compound, symmetry, case, functional, remark, result, measured
Y2MnNi4P3, P-4m2, -, r²SCAN+rVV10, -, density of states N(E) averaged over approximately E_F ± 0.4 eV 0.547 states/eV per atom; spin polarization near the Fermi level 0.07 %; largest local magnetic moment (spin contribution) 3.577 Bohr magnetons, -
TiSe2 (titanium diselenide), P-3c1, "atomically thin sheet, 1 layer", HSE06+D3(BJ), -, calculated energy gap 0.34 eV, "TiSe2 (P-3c1): band gap 0.11 eV (film, 2 layers, 10 K, ARPES)"
Ca3In3Sn2, Cmcm, "(110) surface, 8.7 Å film", r²SCAN+D3(BJ), -, density of states N(E) averaged over approximately E_F ± 0.2 eV 0.614 states/eV per atom, -
TiGe2 (titanium digermanide), -, "(0001)-oriented film, about 11 Å thick", PBEsol+DMFT, -, largest paramagnetic-state d-shell local moment at long times 0.204 Bohr magnetons; maximum instantaneous local moment of a d shell 1.672 Bohr magnetons; quasiparticle mass enhancement 1/Z 1.131, -
PbGeTeO6, P312, -, N12, -, electron effective mass 0.44 mₑ, -
Sr2AuAg3Al4, C222, "substitutional Si impurity at the Al site (Si_Al) (site 2 of 3), 1 in 12", DFT (PBEsol), -, density of states N(E) averaged over approximately E_F ± 0.4 eV 0.454 states/eV per atom, -
NbNiAs, Pnma, "(001) surface, 10.8 Å film", hybrid DFT (HSE06), -, WF 4.07 eV, -
KOsF6 (potassium hexafluoroosmate(V)), R-3, "(11-20) surface, 7.5 Å film", optPBE-vdW, -, largest local magnetic moment (spin contribution) 2.194 Bohr magnetons, -
Ba2ZnO2Cl2, C2/m, "substitutional Sb impurity at the Zn site (Sb_Zn), 1 in 6", HISS, -, calculated width of the largest electronic gap close to E_F 2.373 eV; calculated HOMO-LUMO energy gap ΔE_HL 2.111 eV; net μ_spin per cell 1 Bohr magnetons; largest local magnetic moment (spin contribution) 0.125 Bohr magnetons, -
Ti5Nb2, C2/c, -, DFT (PBEsol), without LO-TO splitting, highest optical phonon frequency at Γ 276 1/cm, -
Ti2W7, P-3m1, -, DFT (PBEsol), -, density of states N(E) averaged over approximately E_F ± 0.4 eV 0.701 states/eV per atom, -
TiNiAl2, P3m1, -, DFT (r2SCAN), -, enthalpy of formation -0.20 eV per atom, -
TaSn2SSe5, P3m1, -, rMS-RPBEl, -, density of states N(E) averaged over approximately E_F ± 0.4 eV 0.230 states/eV per atom, -
MgLaPd2Zn, I-4m2, "(100) surface, 4.0 Å film", DFT (r2SCAN), -, WF 3.55 eV, -
Bi2S3 (bismuth(III) sulfide), R-3c, "(0001) surface, 6.2 Å film", hybrid DFT (HSE06), -, calculated energy gap 1.71 eV, bulk Bi2S3 (Pnma): band gap 1.28 eV
YIr2GaSi, P4/nmm, "(100) surface, 4.1 Å film", hybrid DFT (HSE06), doubtful, WF 4.20 eV, -
CaI2 (calcium iodide), R-3m, "atomically thin sheet, 1 layer", HSE06+D3, -, calculated energy gap 5.07 eV, bulk CaI2 (P-3m1): band gap 6.0 eV
GeTe (germanium telluride), P4/m, "(100) surface, 11.1 Å film", DFT-LDA, -, calculated minimum vertical band gap 0.764 eV, -
In3GaAl2P6, Cm, "neutral missing P atom (v_P) (site 2 of 6), 36-atom cell, from the pure elements", SevenNet-l3i5+D3(BJ) (machine-learned potential), -, ΔE_f 2.72 eV, -
α-silicon nitride, P31c, "substitutional In impurity at the Si site (In_Si) (site 2 of 2), 1 in 12", r²SCAN+rVV10, -, net μ_spin per cell 1 Bohr magnetons; largest local magnetic moment (spin contribution) 0.219 Bohr magnetons, -
TiMnSb, Pnma, "(010) surface, 5.7 Å film", DFT-LDA, doubtful, WF 4.30 eV, -
Y5Ga4, C2/m, -, N12, -, density of states N(E) averaged over approximately E_F ± 0.4 eV 0.838 states/eV per atom, -
LaFeCN, P4/nmm, "(100) surface, 9.0 Å film", BLYP, -, WF 2.23 eV, -
TiVGe, P4/nmm, -, PBEsol+DMFT, -, largest paramagnetic-state d-shell local moment at long times 0.193 Bohr magnetons; maximum instantaneous local moment of a d shell 1.850 Bohr magnetons; quasiparticle mass enhancement 1/Z 1.242, -
ZrS3 (zirconium trisulfide), P2_1/m, "substitutional vanadium impurity at the Zr site, 1 in 8", rVV10, -, net μ_spin per cell 1 Bohr magnetons; largest local magnetic moment (spin contribution) 1.020 Bohr magnetons, -
Ag6Al, R-3, "(0001) surface, 4.7 Å film", PET-OMat-S (machine-learned potential), -, γ_surf 0.74 J/m^2, -
Hf2NiP, P2_1/m, "(010) surface, 7.1 Å film", hybrid DFT (HSE06), -, WF 3.66 eV, -
ordered Mg0.5Hg0.5Te, I-42d, "(110) surface, 11.4 Å film", hybrid DFT (HSE06), -, conduction band minimum below the vacuum level 3.73 eV, -
TaNb2C3, P4/nmm, "(100) surface, 9.4 Å film", SG4, -, calculated energy gap 0.00 eV, -
Ca2Pt6Si3, P31m, "substitutional In impurity at the Si site (In_Si), 1 in 9", PET-OMat-S (machine-learned potential), -, energy of substitution 1.40 eV, -
Fe2PdB2, P4/mbm, -, DFT (r2SCAN), -, total magnetic moment per atom 1.01 μB per atom, -
FeCo2Ni5, Cmmm, -, optB88-vdW, doubtful: it includes the strain energy of another functional's geometry, enthalpy of formation -0.01 eV per atom, -